{"formula": "C2Si3", "sg": "C2/m", "xc": "PET-OMat-S (machine-learned potential)", "atomic volume [Å³/atom]": 12.3}
{"formula": "ordered Hf0.5Zr0.25Ti0.25N", "sg": "Cmmm", "case": "at 8 GPa", "xc": "PBEsol", "density of states N(E) averaged over approximately EF ± 0.2 eV [states/eV per atom]": 0.337}
{"formula": "CoNiAl2", "sg": "Cmmm", "xc": "PBEsol", "bulk modulus K [GPa]": 183}
{"formula": "ordered SnS0.25Se0.75", "sg": "Pm", "xc": "rev-vdW-DF2", "enthalpy of formation [eV atom⁻¹]": -0.50}
{"formula": "rutile PtO2", "sg": "P42/mnm", "measured": "a = 4.485, c = 3.13 Å (powder); PtO2 (phase not stated): density = 10200 kg/m³, or 10.2 g/cm³ (298 K)", "xc": "PBEsol", "theoretical density [g/cc]": 11.60, "lattice parameter a [Å]": 4.511, "lattice parameter c [Å]": 3.196, "average of the 6 shortest interatomic distances from the Pt site [Å]": 1.997}
{"formula": "Ga5AlP6", "sg": "Cm", "xc": "GW (G₀W₀@PBE)", "computed band-gap energy [eV]": 2.17}
{"formula": "PbZrSr2O6", "sg": "P4/mmm", "case": "on the lattice of Ba2ZrPbO6", "xc": "LDA", "average nearest-neighbour interatomic distance [Å]": 2.254, "average of the 12 shortest interatomic distances from the Sr site [Å]": 2.970}
{"formula": "ScAlN2", "sg": "P3m1", "xc": "PBEsol", "low-frequency dielectric constant": 11.7}
{"formula": "LuYO3", "sg": "P3m1", "case": "-2% biaxial strain in the (0001) plane", "xc": "PBEsol", "computed band-gap energy [eV]": 4.07}
{"formula": "In6P5As", "sg": "C222", "case": "+2.4% biaxial strain in the (001) plane, other dimensions held", "xc": "SevenNet-0 (machine-learned potential)", "energy relative to the unstrained structure [meV/atom]": 11.10, "average in-plane stress (tensile positive) [GPa]": 2.562}
{"formula": "gamma-Y2Si2O7", "sg": "P21/c", "case": "-1.5% biaxial strain in the (001) plane", "xc": "PBEsol", "computed band-gap energy [eV]": 5.00}
{"formula": "Li2MnCoP2", "sg": "P-4m2", "case": "-1% biaxial strain in the (001) plane", "xc": "PBEsol", "density of states N(E) averaged over approximately EF ± 0.2 eV [states/eV per atom]": 0.557, "energy relative to the unstrained structure [meV/atom]": 1.799, "average in-plane stress (tensile positive) [GPa]": -2.136}
{"formula": "GaAgSeTe", "sg": "R3m", "xc": "PBE+D3(BJ)", "enthalpy of formation [eV atom⁻¹]": -0.01}
{"formula": "CsCl-type IrZr", "xc": "LDA (VWN)", "remark": "doubtful", "density of states N(E) averaged over approximately EF ± 0.2 eV [states/eV per atom]": 1.032, "⟨vF⟩ [10⁵ m/s]": 5.027}
{"formula": "MgSb2O6 (magnesium antimonate)", "sg": "P-421m", "xc": "PBEsol+D3(BJ)", "remark": "doubtful: it includes the strain energy of another functional's geometry", "total-energy difference E − E(ordered P42/mnm) [meV/atom]": 137.0}
{"formula": "Ta8C5", "sg": "R-3m", "case": "+3% uniaxial strain along [0001]", "xc": "PBE", "computed band-gap energy [eV]": 0.00}